| crystal | space group | system | theory | remark | result | experimental value |
|---|---|---|---|---|---|---|
| Y2Zr2Rh3 | R-3m | - | r2SCAN meta-GGA | - | unit-cell parameter a 4.597 Å; c lattice constant 24.49 Å; density 7.438 g cm⁻³; mean nearest-neighbour (NN) spacing 2.823 Å; smallest first-neighbour distance of rhodium 2.765 Å; distance from Rh to its farthest first-shell neighbor 3.357 Å | - |
| SeOCl2 | P21/m | at 0.5 GPa | rev-vdW-DF2 | - | strong-absorption onset (α = 10 μm⁻¹) 3.000 eV; optical reflectance for 589 nm light 19.37 %; real part of the complex refractive index at 589 nm 2.572; imaginary refractive index (589 nm) 0.000; real part of the complex refractive index at 193 nm 1.685; imaginary refractive index (193 nm) 0.360 | - |
| AgYSe2 | C2/m | -3% biaxial strain in the (100) plane | r2SCAN meta-GGA | - | electron effective mass m* 0.66 m₀ | - |
| C6Cl4S4 | P21/c | +2.4% uniaxial strain along [001], other dimensions held | HSE06+D3(BJ) | - | calculated minimum vertical band gap 2.032 eV; hole effective mass m_h* harmonically averaged over directions 2.657 m₀; strain energy 0.304 meV/atom; σ (uniaxial, tension positive) 0.236 GPa | - |
| Pt8Rh | I4/mmm | +0.75% uniaxial strain along [001] | r2SCAN meta-GGA | - | unit-cell parameter a 8.307 Å; c lattice constant 3.949 Å; density 20.27 g cm⁻³; mean nearest-neighbour (NN) spacing 2.750 Å; smallest first-neighbour distance of platinum 2.745 Å; distance from Pt to its farthest first-shell neighbor 2.805 Å | - |
| Mo3NbS7Se | P3m1 | - | DFT-LDA | - | D(E) averaged from about 0.4 eV below to about 0.4 eV above E_F 0.207 states/eV per atom | - |
| CO2 | Pbcn | -1.5% biaxial strain in the (100) plane | rVV10 | without LO-TO splitting | top zone-centre optical mode 2311 1/cm | CO2 (alpha-CO2 (cubic), Pa-3): highest zone-centre phonon 2344 cm⁻¹ (film, 65 K, infrared transmission spectroscopy) |
| PbZrSn2O6 | P4mm | at 5 GPa | SCAN | - | cell volume per atom 13.6 Å3/atom | - |
| beta-V2Zn2O7 | - | - | DD-RSH-CAM | - | calculated band gap 5.35 eV | - |
| Sn4Se5Te3 | P3m1 | on the lattice of W4Se5Te3 | r2SCAN+D3(BJ) | - | mean nearest-neighbour (NN) spacing 2.774 Å; mean Sn-site bond distance (CN = 6) 2.872 Å | - |
| Co3Cu3Al2 | Amm2 | - | PET-OMat-S (machine-learned potential) | - | lowest Γ-point phonon frequency excluding acoustic modes (imaginary reported as negative) 104.3 1/cm | - |
| AgHfSi2 | P4/nmm | on the lattice of HfCuSi2 | HSE06 hybrid DFT | - | calculated band gap 0.00 eV | - |
| Ni6PtFe5 | Cmmm | - | EAM (force field) | - | arithmetic mean of the Voigt and Reuss shear moduli 55.32 GPa; modulus of elasticity (Hill average) 148.6 GPa; polycrystalline Poisson's ratio ν (Hill average) 0.343; longitudinal wave velocity of the polycrystalline aggregate 4.787 km/s; isotropic aggregate V_S 2.337 km/s; θ_D^el 348.4 K | - |
| La6Ca3BC2Ge3 | C2/m | - | r2SCAN meta-GGA | - | D(E) averaged from about 0.4 eV below to about 0.4 eV above E_F 0.422 states/eV per atom | - |
| TlSrO6I | P312 | - | DFT (PBEsol) | - | cell volume per atom 15.3 Å3/atom | - |
| Ti2Tl2O7 | C2/m | - | DFT-LDA | doubtful: it includes the strain energy of another functional's geometry | ΔH_f -2.25 eV atom⁻¹ | - |